Simulation summary

beta-LiAsSe₂ (010) surface, 13.5 Å slab by PBEsol => IP 5.22 eV
zincblende GaAs (110) surface (F4̄3m), 22.4 Å slab by PBE => computed band-gap energy 0.58 eV [measured: bulk GaAs (F-43m): band gap 1.42 eV (296 K, photoluminescence peak)]